| Formula | Symmetry | Method | Volume [Å³ per atom] | expt. |
|---|---|---|---|---|
| orthorhombic Bi₅O₇I | Ibca, #73 | r2SCAN+rVV10 | 19.1 | volume = 19.24 Å³/atom (diffraction) |
| tetragonal Zn₂Al | P4/mmm, #123 | r2SCAN | 14.9 | - |
| antiperovskite La3AlN | Pm-3m | PBEsol | 25.4 | - |
| orthorhombic CsPd₂Sb | Pmmn, #59 | r2SCAN+rVV10 | 28.8 | - |
| Na5InO4 | Pmmn | r2SCANh | 15.1 | - |
| cubic Zn₂₆ZrSe₂₇ | F4̄3m, #216 | r2SCAN+rVV10 | 22.8 | - |
| tetragonal Hf₃Ru₂Ga₂ | I4/mmm, #139 | r2SCAN | 17.3 | - |
| orthorhombic GaAl₃O₆ | Imm2, #44 | HSE06 | 9.6 | - |
| cubic RhBe₄Ga | F4̄3m, #216 | r2SCAN | 9.5 | - |
| trigonal Li₂Ag₁₁Te₂ | P3̄, #147 | r2SCAN | 20.4 | - |
| hexagonal Ti₂ON | P6₃/mmc, #194 | r2SCAN | 9.7 | - |
| cubic ScPdSn | F4̄3m, #216 | PBEsol | 21.1 | - |
| triclinic TlCu₁₆Al₁₅Te₁₆S₁₆ | P1, #1 | B3LYP | 24.1 | - |
| Sc3Zr7Mo2N12 | C2/m | r2SCAN | 11.5 | - |
| orthorhombic VRh₄Zn₄Ga | Amm2, #38 | r2SCAN | 13.5 | - |
| cubic TbCu₄Ag | F4̄3m, #216 | r2SCAN | 14.8 | - |
| tetragonal Mg₃CdO₄ | I4/mmm, #139 | r2SCAN | 10.4 | - |
| tetragonal EuUS₂ | P4/nmm, #129 | r2SCAN | 23.7 | - |
| tetragonal CoPt₃Cu₂ | P4/mmm, #123 | r2SCAN | 13.4 | - |
| monoclinic Sc₂TeSe₂ | C2, #5 | r2SCAN+rVV10 | 25.6 | - |
| famatinite Cu₃SbS₄ | I4̄2m, #121 | HSE06 | 19.7 | volume = 19.55 Å³/atom (diffraction) |
| tetragonal ZnSiTeO₆ | P4₂nm, #102 | r2SCAN | 9.8 | - |
| trigonal PtSn₂Te | P3̄m1, #164 | r2SCAN+rVV10 | 25.9 | - |
| triclinic KMg₃In₅Te₁₂ | P1, #1 | r2SCAN+rVV10 | 36.5 | - |